Computed values

compound; space group; case; method; remark; result; expt.
orthorhombic CsPbBr₃; Pnma; -1% uniaxial strain parallel to [100]; DFT-PBEsol; -; "directionally averaged hole effective mass (harmonic mean) 1.424 m₀; total energy per atom referenced to zero strain 0.173 meV per atom; σ (uniaxial, tension positive) -0.130 GPa"; unstrained CsPbBr3 (Pnma): hole mass = 0.24 m_e (single crystal, angle-resolved photoelectron spectroscopy)
orthorhombic CuBiCl₄; Cmmm; -; DFT-PBE; doubtful; directionally averaged hole effective mass (harmonic mean) 1.802 m₀; -
21R-SiC; R3m; -; RPBE; -; m_e* 0.52 m₀; SiC (alpha, wurtzite, P63mc): electron mass = 0.6 m_e (300 K)
rhombohedral ordered AlAs₀.₇₅Sb₀.₂₅; R3m; +1% (0001) biaxial strain; DFT-PBE; -; "total energy per atom referenced to zero strain 2.043 meV per atom; half-trace of the in-plane stress tensor (compression negative) 1.315 GPa"; -
hcp Hf; P63/mmc; -; DFT-r2SCAN; doubtful; volume 22.2 Å³/atom; volume = 22.38 Å³/atom (diffraction)
orthorhombic ZrWMo₂S₈; Pmm2; +2% uniaxial strain parallel to [100]; TPSS; doubtful: the average over energy may be far from the value at the Fermi level itself, and can even change the other way; D(E) averaged from about 0.4 eV below to about 0.4 eV above E_F 0.299 states/eV per atom; -
cubic Mn₂Os₂O₇; Fd3̄m; -; PBE+U; -; volume 11.7 Å³/atom; -
HfZr3C2N2; Cm; -4.5% biaxial strain in the (001) plane; DFT (LDA); -; "distance from carbon to the furthest atom in its first coordination sphere 2.306 Å; ε_zz (z normal to the (001) plane) 2.724 %"; -
LaFe10Ga3; Fmm2; -; DFT-PBE; -; volume 14.0 Å³/atom; -
orthorhombic GeC₂O₆; C222; -; DFT-PBE; doubtful; directionally averaged hole effective mass (harmonic mean) 2.386 m₀; -
orthorhombic Mn₃NiZn₄; Cmmm; -; DFT-PBEsol; -; "D(E) averaged from about 0.2 eV below to about 0.2 eV above E_F 0.687 states/eV per atom; DOS spin polarization near E_F -46.17 %; largest local spin magnetic moment μ_spin 2.945 μ_B"; -
ZrHfO4; Cmmm; -; DFT-PBE; -; incompressibility 207 GPa; -